DFT results

## zinc-blende cadmium monoxide
DFT-PBEsol results
mean atomic volume: 16.3 Å3/atom
measured: CdO (Fm-3m): volume = 12.95 Å³/atom (diffraction)

## tetragonal ordered CdSn0.5Si0.5Bi2 (space group I-4)
rSCAN results
near-Fermi-level density of states (DOS, window half-width ≈ 0.4 eV): 0.108 states/eV per atom

## tetragonal Al2NP (space group P-4m2), -0.8% [100] uniaxial strain
hybrid DFT (HSE06) results
calculated electronic band gap: 0.00 eV

## PtPd (space group Pmmn)
HISS results
calculated electronic band gap: 0.00 eV

## hexagonal SrMgAl4 (space group P6/mmm), in the SrMgGa4 lattice
hybrid DFT (HSE06) results
calculated electronic band gap: 0.00 eV

## TiTa4Mo (space group C2/m), -1.5% uniaxial strain along [100]
DFT (r2SCAN) results
longest Mo bond length in the first coordination shell: 2.826 Å
mean strain normal to the load axis: 0.559 %

## tetragonal Nb10ReNi (space group I4/mmm)
DFT (r2SCAN) results
mean atomic volume: 17.1 Å3/atom

## tetragonal Zr2N2O (space group I4/mmm), biaxial ε∥ = +1.6%, (001) plane
r2SCAN0 results
calculated direct gap Eg,dir: 3.941 eV

## trigonal YScAu2Ge2 (space group P3m1)
BEEF-vdW results
formation energy per atom: -0.70 eV per atom

## tetragonal Na2ZnSiS4 (space group I-4)
mBEEF results
hole effective mass (harmonic mean over directions): 1.618 m₀

## cubic BaSrAuSb (space group F-43m)
hybrid DFT (HSE06) results
calculated electronic band gap: 0.93 eV

## cubic ordered AgI0.25Cl0.75 (space group Pm-3m)
DFT-PBEsol results
me*: 0.23 m₀